DFT results

Si2GeSn [R3m], neutral Ge vacancy, 28-atom cell / GGA-PBE / DOS near E_F (about ±0.4 eV): 0.218 states/eV per atom
CoAgAs4 [P21/c] / PET-OMat-S (machine-learned potential) / arithmetic mean of the Voigt and Reuss shear moduli: 42.69 GPa / modulus of elasticity (Hill average): 111.2 GPa / VRH Poisson's ratio: 0.303 / v_L (polycrystal): 4.587 km s⁻¹ / aggregate shear-wave velocity V_S: 2.439 km s⁻¹ / θ_D from elastic constants: 309.7 K
L12 TiPd3 [Pm-3m] / GGA-PBEsol / V/N: 14 Å^3/atom; vs expt.: volume = 13.94 Å³/atom (diffraction)
Hf2NbMo3N6 [P-62m, No. 189] / r2SCAN+SOC / DOS near E_F (about ±0.4 eV): 0.268 states/eV per atom
NbTi3C4 [Pmmm, No. 47], boron dopant on a carbon site (site 2 of 3), 25% B substitution / GGA-PBEsol / DOS near E_F (about ±0.4 eV): 0.193 states/eV per atom
ordered Ba0.5Sr0.5Zr0.5Ti0.5O3 [F-43m, No. 216], neutral oxygen vacancy, 30-atom host supercell / GGA-PBEsol / average outward relaxation of the first-neighbor shell around the defect: 0.100 angstrom / max. displacement of host atoms: 0.112 angstrom
SnGeHf2O6, sheet / r²SCAN (remark: doubtful) / ionization potential (IP): 6.2 eV
YSc2Ga2N5 [R-3m, No. 166], cadmium dopant on a gallium site, 1 out of 6 / LDA (remark: doubtful: it includes the strain energy of another functional's geometry) / substitutional energy: 2.5 eV
CaMgGe [F-43m, No. 216], (110) face, 4.8 Å slab / r²SCAN / surface energy per unit area: 0.7 J m⁻²
W6Mo [R-3, No. 148] / MACE-MPA-0 (machine-learned potential) / bulk modulus: 358 GPa
cubic BaZrO3 [Pm-3m], neutral Zr interstitial, 40-atom cell, from the pure elements / GGA-PBEsol (remark: doubtful) / formation enthalpy: 6.3 eV
SrCdSnH2 [P3m1, No. 156], (11-20) face, 11.9 Å slab / GGA-PBEsol / distance between the top and bottom atomic planes of the slab: 11.28 angstrom / minimum interatomic distance: 1.812 angstrom